| Crystal | Space group | Case | Functional | Remark | Result | measured |
|---|---|---|---|---|---|---|
| tantalum selenide (Ta7Se12) | C2/m | - | HISS | - | N(E) within ~0.4 eV of E_F 0.319 states/eV per atom | - |
| intermetallic Be2Ru | P63/mmc | - | MS-PBEl | - | computed bandgap energy 0.0 eV | Be2Ru (phase not stated): band gap 0 eV (a metal, no gap) |
| intermetallic Cu3Sn | P63/mmc | Hf incorporated on the Cu sublattice (Hf_Cu), substituted fraction x = 1/18 | hybrid DFT (HSE06) | doubtful | energy of substitution 0.5 eV | - |
| Ga2TeSe | P-1 | Cd incorporated on the Ga sublattice (Cd_Ga) (site 3 of 4), substituted fraction x = 1/16 | B3LYP | doubtful | computed largest gap near E_F 0.351 eV; computed electronic gap between occupied and empty levels 0.000 eV; net spin magnetic moment per cell 0.500 μB; largest atomic spin magnetic moment 0.061 μB | GaTe0.5Se0.5 (alloy, monoclinic, C2/m): band gap 1.8 eV (nanostructure, photoluminescence) |
| intermetallic Mg7Au | Fm-3m | - | hybrid DFT (HSE06) | doubtful | N(E) within ~0.4 eV of E_F 0.441 states/eV per atom | - |
| intermetallic CoCu4Al5 | C2/m | (100) face, 15.0 Å thin film | DFT (r2SCAN) | - | computed bandgap energy 0.0 eV | - |
| intermetallic ScTaCr4 | F-43m | neutral vacant Cr site (Va_Cr), relative to the pure elements, supercell of 24 atoms | TPSS | doubtful: it includes the strain energy of another functional's geometry | defect formation energy 3.7 eV | - |
| NiAs-type IrSb | - | Pt incorporated on the Ir sublattice (Pt_Ir), substituted fraction x = 1/24 | hybrid DFT (HSE06) | - | energy of substitution -0.5 eV | - |
| tantalum niobium tungsten selenide (TaNbW2Se8) | P3m1 | Mo incorporated on the W sublattice (Mo_W) (site 2 of 2), substituted fraction x = 1/8 | GFN1-xTB (tight binding) | - | N(E) within ~0.4 eV of E_F 0.536 states/eV per atom | - |
| Li3PSe4 | I-42m | - | DFT (PBEsol) | - | median energy of optical transitions 5.299 eV | - |
| intermetallic HfPt9Sn2 | P4/mmm | - | rVV10 | - | N(E) within ~0.4 eV of E_F 0.317 states/eV per atom | - |
| CdO | Pmmn | neutral Cd vacancy (site 2 of 2), 24-atom cell | HLE17 | - | net spin magnetic moment per cell 2 μB; largest atomic spin magnetic moment 0.477 μB | - |
| lithium copper silver chloride (LiCu2AgCl4) | I-4 | - | PET-OMAD-S (machine-learned potential) | - | volume 20 Å³/atom | - |
| intermetallic Y3NiSn5 | P-62m | (10-10) face, 13.3 Å thin film | DFT (r2SCAN) | - | N(E) within ~0.2 eV of E_F 0.480 states/eV per atom | - |
| barium tin lead telluride (Ba2Sn3PbTe6) | Cm | - | DFT (r2SCAN) | - | computed bandgap energy 1.1 eV | - |
| Fe6SiGe2 | P-62m | (10-10) face, 5.6 Å thin film | HSEsol | - | computed bandgap energy 0.0 eV | - |